Calculations on Zn2GeSiSbP3 (space group P1) (on the lattice of Zn2SnSiSbP3) with rev-vdW-DF2 yield a calculated smallest direct gap of 0.679 eV. Calculations on GeSbSe3 (space group R-3) (uniaxially strained by -0.5% along [1-100]) with sX-LDA yield a calculated smallest direct gap of 0.383 eV. Calculations on α-GeTe (+0.5% isotropic strain within the (0001) plane) with DD-r2SCANH yield a calculated smallest direct gap of 0.953 eV. Calculations on Li5PS (space group P4/mmm) with DD-RSH-CAM yield a calculated smallest direct gap of 3.242 eV. Measurements on LaNbO4 (monoclinic fergusonite, C2/c) find a band gap of 4.35 eV (powder, UV-vis diffuse reflectance). With DD-r2SCANH, we obtain for LaNbO4 (space group P2/c) a calculated smallest direct gap of 5.853 eV. Measurements on Al2O3 (α, R-3c) find a band gap of 8.7 eV (single crystal). Calculations on Al2O3 (space group P6_3/mmc) with DD-PBE0 yield a calculated smallest direct gap of 7.819 eV. With HSE06, we obtain for HfFeIrIn (space group F-43m) (-1.2% isotropic strain within the (110) plane) (remark: doubtful) a calculated smallest direct gap of 0.707 eV. Experiment gives unstrained Si (diamond, Fd-3m) a smallest direct gap of 3.4 eV (approximate). Calculations on bct Si (space group I4/mmm) (uniaxial strain ∥ [001]: +1.5%, transverse dimensions constant) with WC (remark: doubtful: the gap is so narrow that the bands may be crossed or inverted) yield a calculated smallest direct gap of 0.139 eV. With HSE06, we obtain for Pb3Sn2S4Se (space group R3m) (-0.8% isotropic strain within the (0001) plane) a calculated smallest direct gap of 0.300 eV. Calculations on Mg2SnO4 (space group Imma) with HSE06 yield a calculated smallest direct gap of 3.363 eV. With mTASK, we obtain for Ga3Al2PAs4 (space group R3m) (using the In3Al2PAs4 cell parameters) a calculated smallest direct gap of 1.282 eV. Calculations on K2RbBiF6 (space group R3) with HSE06 yield a calculated smallest direct gap of 6.257 eV. Calculations on Hf2SiGeO8 (space group I-4m2) with HISS yield a calculated smallest direct gap of 8.167 eV. With HSE06, we obtain for ordered Ge0.5Si0.5C (space group R3m) (uniaxially strained by -1% along [0001]) a calculated smallest direct gap of 2.984 eV. Calculations on SrPb5Te6 (space group C2/m) (using the SrSn5Te6 cell parameters) with HSE06 yield a calculated smallest direct gap of 1.428 eV. With LDA, we obtain for AlFBrI (space group R3m) a calculated smallest direct gap of 1.077 eV. With HSE06, we obtain for PdMgF6 (space group R-3) (using the PdZnF6 cell parameters) a calculated smallest direct gap of 4.066 eV. With HSE06, we obtain for LaScIn2O6 (space group R-3) (uniaxially strained by +0.8% along [11-20]) a calculated smallest direct gap of 4.495 eV. Calculations on Cs4KCuO2Se (space group P4/mmm) with r2SCAN+D4 yield a calculated smallest direct gap of 1.116 eV. With v2-sregTM, we obtain for Rb3ClBr2 (space group P-3m1) (at 0.5 GPa) a calculated smallest direct gap of 4.517 eV. Calculations on NaTlInNbTe4 (space group I222) with r2SCAN yield a calculated smallest direct gap of 1.177 eV. Calculations on GaGe2Sb (space group I-42d) with HISS (remark: doubtful) yield a calculated smallest direct gap of 0.747 eV. Calculations on Zn2CdHgS3Se (space group Pm) (+2.4% biaxial strain in the (001) plane) with evGW0@r2SCAN yield a calculated smallest direct gap of 1.568 eV. With r2SCAN+D3(BJ), we obtain for Hf2N2Se (space group Immm) a calculated smallest direct gap of 2.381 eV.